Computed values

We ran DFT (LDA) on ordered Mg0.25Hg0.75Se0.25Te0.75 in R3m, No. 160 and found that its energy of formation is -0.3 eV per atom. When VSi4C5 in P3m1, No. 156 is calculated with DFT-r2SCAN, the density is 3.498 g/cm³, the mean distance to the nearest neighbour is 1.891 Å, the lattice constant a is 3.086 Å, the lattice constant c is 12.86 Å and the mean distance from the V site to its 4 nearest neighbours is 1.963 Å. We ran DFT-PBEsol on Sr2Ca2SiGeO8 in C2 and found that its energy of formation is -2.8 eV per atom. We ran DFT-PBEsol on chalcopyrite ZnGeAs2 in I-42d (+3.6% biaxial strain in the (001) plane) and found that its volume is 23 Å³ per atom. As measured, unstrained ZnGeAs2 (I-42d) has a volume of 22.40 Å³/atom (diffraction). When AgZnBi in C2/m is calculated with MACE-MPA-0 (machine-learned potential) (remark: without LO-TO splitting), the top optical phonon is 139 cm⁻¹. When Pd6Cu2AgZn3 in P-1, No. 2 is calculated with DFT-r2SCAN, the calculated band gap is 0.0 eV. When In2Ga2N3Sb in R3m is calculated with PET-OMAD-S (machine-learned potential), the energy of formation is 0.1 eV per atom. We ran GFN1-xTB (tight binding) on zirconium triselenide in P21/m, No. 11 and found that its volume is 22 Å³ per atom. Experiment gives ZrSe3 (P21/m) a volume of 23.74 Å³/atom (diffraction). We ran DFT-PBEsol on Ba2SrMgO in P4/mmm, No. 123 and found that its transverse speed of sound in a polycrystal is 1.982 km/s and its elastic Debye temperature is 207.1 K. When Sc4GaN5 in R-3m is calculated with DFT-r2SCAN, the lowest optical phonon at the zone centre (negative if imaginary) is 98.82 cm⁻¹ and the lattice thermal conductivity across the c axis at 300 K is 12.31 W/(m K). When Cu2CdI4 in I-42m, No. 121 is calculated with DFT (LDA), the lowest optical phonon at the zone centre (negative if imaginary) is 47.66 cm⁻¹. We ran DFT-PBEsol on Rb2Li2MgZnSe4 in C222 and found that its energy of formation is -1.2 eV per atom. When Y2AlN3 in Immm (+2.4% biaxial strain in the (010) plane, other dimensions held) is calculated with HISS, the calculated smallest direct gap is 2.996 eV. When La3Bi6Sb2As in C2/m, No. 12 is calculated with DFT (LDA), the density of states within about 0.4 eV of the Fermi level is 0.541 states/eV per atom and the energy of mixing from LaBi2Sb and LaBi2As in the P4/mmm structure is -0.967 meV/atom. We ran DFT (LDA) on Cu2ZnSnSe3Te in Cm, No. 8 (-1.2% biaxial strain parallel to (001)) and found that its density of states within about 0.2 eV of the Fermi level is 0.102 states/eV per atom. We ran DFT-PBEsol on AgCu2AlO4 in I-42m and found that its elastic constant C13 is 116.3 GPa, its elastic constant C33 is 104.9 GPa, its elastic constant C44 is 18.74 GPa, its largest spin moment on one atom is 0.590 μB, its Poisson's ratio (Hill average) is 0.401 and its longitudinal speed of sound in a polycrystal is 5.195 km/s.